Within DFT-HSE06, Mg$_{2}$ZnS$_{2}$Se (Cmc2$_{1}$) is found to have a unit-cell parameter a of 12.03 Å, a b-axis lattice constant of 6.986 Å and a lattice constant c of 6.541 Å.
The (10$\bar{1}$1) surface of Y$_{3}$Co$_{2}$ (P$\bar{3}$m1) (9.8 Å thick) was studied in DFT-PBEsol, where its workfunction equals 3.00 eV.
Within HSE06+D3(BJ), Eu$_{3}$Bi$_{2}$S$_{4}$F$_{4}$ (I4/mmm) is found to have a DOS within ~0.4 eV of E$_{F}$ of 1.013 states/eV per atom, a DOS spin polarization near E$_{F}$ of 88.38 % and a largest atomic spin magnetic moment of 6.869 Bohr magnetons.
Within HSEsol, the (001) surface of CdZrF$_{6}$ (Fm$\bar{3}$m) (8.4 Å thick) is found to have a calculated energy gap of 7.71 eV.
Within DFT-PBEsol, the (100) surface of Mn3Ni (I4/mmm) (8.7 Å film) (remark: doubtful) is found to have an average nearest-neighbor distance of 2.414 Å, a geometric slab thickness excluding atomic radii of 7.069 Å and a shortest interatomic distance d$_{min}$ of 2.381 Å.
Within DFT-r2SCAN, BaPdN (P4$_{2}$/mmc) is found to have a unit-cell parameter a of 3.916 Å and a lattice constant c of 8.220 Å.
Within mTASK, Mg2Cd2S2TeSe (Pm) is found to have a directionally averaged hole effective mass (harmonic mean) of 0.640 m_e.
Within PBEsol+SOC, rock salt CrN (Fm$\bar{3}$m) (remark: not the ground state) is found to have a DOS within ~0.2 eV of E$_{F}$ of 1.189 states/eV per atom, a largest atomic spin magnetic moment of 2.460 Bohr magnetons and a max. abs. orbital moment on a single atom of 0.037 Bohr magnetons. Measurements on it find an ordered moment of 2.4 μB (for Cr, in the orthorhombic phase below the Néel point, by neutron diffraction).